{"compound": "hexagonal Nb₅Si₃", "space_group": "P6₃/mcm", "system": "K(Nb) defect (8-fold site), 1 in every 20 substituted", "method": "PBEsol", "DOS within ~0.4 eV of E_F [states/eV per atom]": 0.711}
{"compound": "rhombohedral PbBi₂Po₄", "space_group": "R3̄m", "method": "r2SCAN+rVV10", "ΔE_f [eV/atom]": -0.21}
{"compound": "(112̄0) rhombohedral CuIrS₂ surface", "space_group": "R3̄m", "system": "14.3 Å slab", "method": "HSE06", "theoretical minimum vertical band gap [eV]": 1.215}
{"compound": "monoclinic HfSi₂", "space_group": "C2/c", "system": "Ag(Hf) defect, 1 in every 10 substituted", "method": "HSE06", "DOS within ~0.4 eV of E_F [states/eV per atom]": 0.181}
{"compound": "tetragonal Rh₃BSn", "space_group": "I4/mcm", "system": "Sb(Sn) defect, 1 in every 6 substituted", "method": "rMS-RPBEl", "remark": "doubtful: it includes the strain energy of another functional's geometry", "substitutional energy [eV]": 0.36}
{"compound": "PtNi5", "space_group": "P4/mmm", "system": "(101) surface, 12.5 Å film", "method": "LDA", "theoretical bandgap energy [eV]": 0.00}
{"compound": "monoclinic GeBiTe₃", "space_group": "P2₁/m", "method": "r²SCAN", "DOS within ~0.2 eV of E_F [states/eV per atom]": 0.485}
{"compound": "(0001) rhombohedral GaSb surface", "space_group": "R3̄m", "system": "14.2 Å slab", "method": "HSE06", "remark": "doubtful: it includes the strain energy of another functional's geometry", "γ_surf [J m-2]": 0.80}
{"compound": "Ba2In5Ga3", "space_group": "C222", "system": "Al substituting for In (site 2 of 4), 1 in 15", "method": "vdW-DF2", "DOS within ~0.4 eV of E_F [states/eV per atom]": 0.321}
{"compound": "(101̄1) rhombohedral Pt₂PdIn₄ surface", "space_group": "R3̄m", "system": "3.6 Å slab", "method": "HSE06", "remark": "doubtful: it includes the strain energy of another functional's geometry", "γ_surf [J m-2]": 0.75}
{"compound": "monoclinic CdSr₂Ca₂O₅", "space_group": "Cm", "method": "HSE06", "remark": "doubtful: it includes the strain energy of another functional's geometry", "ΔH_mix relative to CdSr₄O₅ (C2/m) and CdCa₄O₅ (C2/m) [meV atom⁻¹]": 17.87}
{"compound": "Co2Cu2Al", "space_group": "R-3m", "system": "(10-11) surface, 8.8 Å film", "method": "r²SCAN", "remark": "doubtful", "γ_surf [J m-2]": 1.17}
{"compound": "cubic NaO₂", "space_group": "Pa3̄", "method": "MACE-MPA-0 (machine-learned potential)", "atomic volume [Å3/atom]": 13.8, "experimental value": "NaO2 (Pnnm): volume = 13.53 Å³/atom (diffraction)"}
{"compound": "hexagonal Ba₃Sr₂Al₅Sn", "space_group": "P6̄m2", "system": "Si(Al) defect (4-fold site), 1 in every 20 substituted", "method": "HSE06", "DOS within ~0.4 eV of E_F [states/eV per atom]": 0.295}
{"compound": "monoclinic Zr₆C₃N₂", "space_group": "C2/m", "system": "neutral V(N) defect, 33-atom simulation cell", "method": "r2SCAN+SOC", "DOS within ~0.4 eV of E_F [states/eV per atom]": 0.296}
{"compound": "tetragonal Ba₂Pt₄NiGe₃", "space_group": "P4̄m2", "system": "neutral V(Ge) defect (5-fold site), 30-atom host supercell, chemical potentials taken from the elemental phases", "method": "MACE-MPA-0 (machine-learned potential)", "formation energy E_f [eV]": 1.35}
{"compound": "(100) orthorhombic Ag₂GeSSe₂ surface", "space_group": "Cmc2₁", "system": "6.1 Å slab", "method": "r2SCAN+D3(BJ)-ATM", "γ_surf [J m-2]": 0.27}
{"compound": "MAX-phase V₂GaC", "system": "Ta(V) defect, doped with 25% tantalum", "method": "PBEsol", "DOS within ~0.4 eV of E_F [states/eV per atom]": 0.532}
{"compound": "cubic Ti₄PdS₈", "space_group": "F4̄3m", "method": "LDA", "theoretical E_LUMO − E_HOMO [eV]": 0.000}
{"compound": "(110) tetragonal Y₅RuAg₄ surface", "space_group": "P4/mmm", "system": "9.9 Å slab", "method": "HSE12s", "theoretical bandgap energy [eV]": 0.00}
{"compound": "monoclinic Lu₂GeSiO₇", "space_group": "Cm", "system": "neutral Hᵢ defect, 33-atom simulation cell", "method": "r²SCAN", "theoretical width of the largest electronic gap close to E_F [eV]": 3.189, "theoretical E_LUMO − E_HOMO [eV]": 0.781}
{"compound": "tetragonal Co₂B", "space_group": "I4/mcm", "method": "HSE06", "DOS within ~0.4 eV of E_F [states/eV per atom]": 0.233, "spin polarization near E_F [%]": -25.90, "maximum atom-resolved spin moment [μB]": 1.669, "experimental value": "ordered moment = 0.764 μB (for Co, saturation magnetization)"}
{"compound": "SnTeS₄", "system": "neutral Te(S) defect (next to 1 Sn and 2 Te) in a sheet, 36-atom simulation cell", "method": "r²SCAN", "theoretical width of the largest electronic gap close to E_F [eV]": 0.963, "theoretical E_LUMO − E_HOMO [eV]": 0.963}
{"compound": "monoclinic Ti₃Nb₃Ta₂C₆", "space_group": "Pm", "method": "PET-OMAD-S (machine-learned potential)", "atomic volume [Å3/atom]": 11.9}
{"compound": "orthorhombic YSc₆GaN₈", "space_group": "Pmm2", "system": "P(N) defect (site 4 of 8), 1 in every 16 substituted", "method": "r2SCAN+rVV10+SOC", "theoretical E_LUMO − E_HOMO [eV]": 0.173}
{"compound": "monoclinic FeNiB₂", "space_group": "P2₁/m", "method": "LDA", "DOS within ~0.2 eV of E_F [states/eV per atom]": 0.462}
{"compound": "monoclinic Au₄In₅Sn₃", "space_group": "Cm", "method": "r2SCAN+SOC", "DOS within ~0.4 eV of E_F [states/eV per atom]": 0.324}
{"compound": "MoO₃-II", "space_group": "P2₁/m", "method": "PBEsol", "theoretical width of the largest electronic gap close to E_F [eV]": 1.972, "theoretical E_LUMO − E_HOMO [eV]": 1.972, "experimental value": "MoO3 (orthorhombic alpha-MoO3, Pnma): band gap = 3.2 eV"}
{"compound": "trigonal Hf₂Zr₂NbS₁₀", "space_group": "P3̄m1", "system": "neutral V(Hf) defect, 45-atom host supercell, chemical potentials taken from the elemental phases", "method": "r2SCAN-L", "remark": "doubtful: it includes the strain energy of another functional's geometry", "formation energy E_f [eV]": 7.52}
{"compound": "Hg3ZnS4", "space_group": "P-43m", "system": "Sb substituting for Zn, 1 in 4", "method": "PET-OMat-S+D3(BJ) (machine-learned potential)", "substitutional energy [eV]": 2.02}
{"compound": "(110) monoclinic Ba₃Pd₂Ge₄ surface", "space_group": "C2/m", "system": "15.9 Å slab", "method": "HSE12s", "E_vac − E_F [eV]": 2.99}
{"compound": "florenskyite (TiFeP)", "method": "HSE12s", "theoretical bandgap energy [eV]": 0.00}